Simulation summary

rhombohedral Ga2In2N3F3 (R3) | r2SCAN | calculated minimum vertical band gap 1.218 eV
rhombohedral ordered CdSe0.5Te0.5 (R3m), -3% biaxial strain in the (0001) plane | PET-OMat-S (machine-learned potential) | strain energy per atom 13.43 meV atom⁻¹ | average in-plane normal stress (+ tensile, − compressive) -2.217 GPa
Nb2Mo2SSe7 (P3m1), -1.6% uniaxial strain along [1-100] | PBE+D3(BJ) | strain energy per atom 2.628 meV atom⁻¹ | uniaxial stress (tension positive) -2.494 GPa
trigonal La3C2I (P-3m1) | PET-OMAD-S (machine-learned potential) | atomic volume 24 Å³ per atom
monoclinic TiSiC2 (Cm), at 4 GPa | PBE | calculated electronic band gap 1.0 eV
trigonal Fe2Mn (P-3m1) | LDA | atomic volume 10 Å³ per atom
tetragonal WSnO5 (I4mm), at 6 GPa | HSE06@PBE | calculated electronic band gap 3.9 eV
hexagonal HfSTe (P-6m2), on the lattice of ReSTe | LDA | DOS within ~0.2 eV of E_F 0.713 states/eV per atom
monoclinic Mn3CrAgO8 (C2/m) | PBE | m_e* 2.24 m0
orthorhombic CuSrBaO3 (Imm2), -2% biaxial strain in the (001) plane | SevenNet-0+D3(BJ) (machine-learned potential) | strain energy per atom 6.704 meV atom⁻¹ | average in-plane normal stress (+ tensile, − compressive) -3.527 GPa
face-centered cubic cobalt metal | PBE | DOS within ~0.2 eV of E_F 1.164 states/eV per atom | mean carrier speed at the Fermi energy 3.767 10⁵ m/s | degree of spin polarisation around E_F -73.87 % | polycrystalline shear modulus in the Voigt-Reuss-Hill approximation 104.0 GPa | aggregate Young's modulus Y (VRH) 267.2 GPa | C11 290.3 GPa; vs experimental value: Young's modulus = 199.7 GPa (β (fcc), 298 K), C11 = 225 GPa (298 K); Co (P63/mmc): shear modulus = 76.5 GPa
MnBr2 (C2/m), +1.5% shear strain between [010] and [001] | PBE (remark: doubtful: it includes the strain energy of another functional's geometry) | strain energy per atom 0.140 meV atom⁻¹
rhombohedral Cu2Ni2Co (R-3m), -0.5% biaxial strain in the (10-10) plane | PBEsol | DOS within ~0.2 eV of E_F 0.964 states/eV per atom | degree of spin polarisation around E_F -63.51 % | largest single-site spin moment (m_max) 1.630 μ_B | strain energy per atom 0.644 meV atom⁻¹ | average in-plane normal stress (+ tensile, − compressive) -1.831 GPa
CdO (Fm-3m) | PBE | a-axis length 4.783 Å | ρ_calc 7.796 g cm⁻³ | mean nearest-neighbor separation 2.391 Å | smallest separation between any cadmium atom and another atom 2.391 Å; vs experimental value: a = 4.695 Å (298 K), density = 8.15 g/cm³ (cubic, 298 K)
tetragonal MnCe2N2Cl2 (I4/mmm) | PBEsol | DOS within ~0.2 eV of E_F 1.469 states/eV per atom | degree of spin polarisation around E_F 59.26 % | largest single-site spin moment (m_max) 0.492 μ_B
γ-tellurium(IV) oxide, +1% biaxial strain in the (100) plane | PBE | a-axis length 4.469 Å | unit-cell parameter b 5.162 Å | lattice constant c 8.908 Å | ρ_calc 5.157 g cm⁻³ | mean nearest-neighbor separation 1.899 Å | minimum distance from O to its nearest neighbors 1.880 Å; vs experimental value: TeO2 (P212121): a = 4.343 Å (single crystal, 296 K, single-crystal X-ray diffraction, on the paper's own axes); unstrained TeO2 (α, P41212): density = 6.02 g/cm³
rhombohedral Sn2ZnMgO6 (R3), on the lattice of CdZnSn2O6 | PBE (remark: doubtful) | direction-averaged hole mass m_h (harmonic mean) 3.088 m0
trigonal GaInAsSb (P3m1), +1.6% biaxial strain in the (10-10) plane, other dimensions held | PBE+D3(BJ) | DOS within ~0.2 eV of E_F 0.097 states/eV per atom
tetragonal Ti2CaBaO6 (P4/mmm) | PBE (remark: doubtful) | direction-averaged hole mass m_h (harmonic mean) 1.234 m0
Cd3MgSe3Te (P3m1) | PBEsol | bulk modulus K 47 GPa
orthorhombic PbTiBa2O6 (Amm2), +3% biaxial strain in the (001) plane, other dimensions held | SevenNet-0 (machine-learned potential) | strain energy per atom 19.31 meV atom⁻¹ | average in-plane normal stress (+ tensile, − compressive) 6.217 GPa
trigonal In2B5AlN8 (P3m1), +2% biaxial strain in the (0001) plane, other dimensions held | MACE-MPA-0 (machine-learned potential) | strain energy per atom 9.963 meV atom⁻¹ | average in-plane normal stress (+ tensile, − compressive) 8.913 GPa
Al2AsSb (P3m1) | HSE06 | calculated electronic band gap 0.8 eV
FeCl3 (iron(III) chloride), isolated sheet | r2SCAN | calculated electronic band gap 1.5 eV
trigonal GeSi3C3Sn (P3m1) | rVV10 | DOS within ~0.2 eV of E_F 0.214 states/eV per atom
rhombohedral ZnSnO2 (R-3m) | r2SCAN | atomic volume 12 Å³ per atom
trigonal SrBa2Si6 (P-3m1), -0.75% biaxial strain in the (10-10) plane | PBEsol | lattice constant c 15.32 Å | ρ_calc 4.118 g cm⁻³ | mean nearest-neighbor separation 2.674 Å | minimum distance from Sr to its nearest neighbors 3.134 Å | first-shell Sr bond distance (max.) 3.141 Å | strain perpendicular to the (10-10) plane 0.514 %
BaSrTi2O6 (Fm-3m) | PBEsol (remark: doubtful) | direction-averaged hole mass m_h (harmonic mean) 1.125 m0
trigonal VCuS2 (P-3m1) | MACE-MPA-0 (machine-learned potential) (remark: not the ground state) | C44 22.88 GPa | Poisson's ratio (Voigt–Reuss–Hill average) 0.346 | longitudinal sound velocity v_l (polycrystalline) 4.655 km s⁻¹ | isotropic aggregate V_S 2.256 km s⁻¹ | Debye temperature from elastic constants 309.7 K
NaLiSe2 (P-6m2) | PBEsol | maximum zone-centre vibrational frequency of the computational cell 260.9 1/cm | configurational energy (P63/mmc ordering taken as zero) -3.200 meV atom⁻¹
AlN (aluminium nitride), -1.6% biaxial strain in the (10-10) plane | PBE | direction-averaged hole mass m_h (harmonic mean) 0.662 m0 | strain energy per atom 6.874 meV atom⁻¹ | average in-plane normal stress (+ tensile, − compressive) -6.465 GPa
orthorhombic Pb2ZrTiO6 (lead zirconate titanate 50/50) (Pmm2), +1% biaxial strain in the (001) plane | HSE03 | calculated electronic band gap 3.4 eV